Sn3Pb3Se5Te in P4mm, No. 99
functional: PBEsol
volume per atom: 28 Å³ per atom

ZrFeRhIn in F-43m, No. 216
functional: MACE-MPA-0 (machine-learned potential)
volume per atom: 17 Å³ per atom

NbCo6Al5 in Cmmm, No. 65
functional: PBEsol
volume per atom: 12 Å³ per atom

LiHg2GaSe4 in I-4
functional: vdW-DF3-opt2
volume per atom: 26 Å³ per atom

RbNaCuP in P2_1/m, No. 11
functional: r2SCAN
volume per atom: 26 Å³ per atom

K4Cd4As2BiSb in I4mm, No. 107
functional: AM05
volume per atom: 30 Å³ per atom

SrPtSn in P2_13, No. 198
functional: r2SCAN
volume per atom: 28 Å³ per atom
experiment: SrPtSn (Pnma): volume 23.97 Å³/atom (diffraction)

YCu2Sn2 in P4/nmm, No. 129, (001) plane strained biaxially by +1%
functional: PBEsol
volume per atom: 20 Å³ per atom

AgCd2AlSe4 in Pmm2, No. 25
functional: r2SCAN
volume per atom: 27 Å³ per atom

Ti3Te4 in P63/m
functional: HSE06
volume per atom: 26 Å³ per atom

V2MoSn in Ama2, No. 40
functional: PBEsol
volume per atom: 15 Å³ per atom

Sr2TiPtO6 in P4/mcc, No. 124
functional: MACE-MPA-0 (machine-learned potential)
volume per atom: 13 Å³ per atom

Hg3SeTe2 in Cc, No. 9
functional: PBEsol
volume per atom: 33 Å³ per atom

Ni2AgCu5 in Pmm2, -2% uniaxial strain along [100]
functional: HSE06
volume per atom: 12 Å³ per atom

ScFe2CoC in P4/mmm
functional: PBEsol
volume per atom: 11 Å³ per atom

FePtNi4 in C2/m
functional: PBEsol
volume per atom: 11 Å³ per atom

sulphur (S) in P2_1/c, No. 14, -3.6% [001] uniaxial strain
functional: PET-OMAD-S+D3(BJ) (machine-learned potential)
volume per atom: 22 Å³ per atom
experiment: unstrained S (Fddd): volume 25.52 Å³/atom (diffraction)

ordered La2Rh2In0.5Ga0.5 in C2/m, No. 12
functional: r2SCAN
volume per atom: 23 Å³ per atom

Al6Si5 in R-3c, No. 167, -1% [0001] uniaxial strain
functional: HSE06
volume per atom: 19 Å³ per atom

Fe3CoPtNi7 in Pmmm, No. 47, (001) plane strained biaxially by -0.5%
functional: PBEsol
volume per atom: 11 Å³ per atom

C22H24Se4 in P-1, No. 2
functional: r2SCAN+D3(BJ)
volume per atom: 10 Å³ per atom

W2RuPt in P4/mmm, No. 123
functional: PET-OMat-S (machine-learned potential)
volume per atom: 15 Å³ per atom

Cu2ZnGeSe4 in Pmn21, +1.6% biaxial strain in the (100) plane
functional: PBEsol
volume per atom: 22 Å³ per atom
experiment: unstrained Cu2ZnGeSe4 (I-42m): volume 21.73 Å³/atom (diffraction)

Mg3Pt2Ga4 in C2/m, No. 12
functional: PBEsol
volume per atom: 17 Å³ per atom

AgCuZnSnTe4 in Aem2, No. 39
functional: PBEsol
volume per atom: 30 Å³ per atom

TlICl6 in R-3m
functional: PBEsol
volume per atom: 32 Å³ per atom

PtAs2O2 in R-3m, No. 166
functional: vdW-DF-cx
volume per atom: 16 Å³ per atom

CaPt2AlSn in P4/nmm, +2% uniaxial strain along [110]
functional: vdW-DF3-opt2
volume per atom: 20 Å³ per atom

Zn4P6N12S in I-43m
functional: r2SCAN
volume per atom: 12 Å³ per atom

lanthanum copper oxide (La2CuO4) in Cmce, No. 64, (001) plane strained biaxially by -3%
functional: PBEsol
volume per atom: 13 Å³ per atom
experiment: unstrained La2CuO4 (Cmce): volume 13.63 Å³/atom (diffraction)

lithium superoxide (LiO2) in Pa-3, No. 205
functional: r2SCAN+D4
volume per atom: 9 Å³ per atom
experiment: LiO2 (Fm-3m): volume 8.59 Å³/atom (diffraction)

Hf3NbO8 in Cmmm, +3% uniaxial strain along [010]
functional: PBEsol
volume per atom: 11 Å³ per atom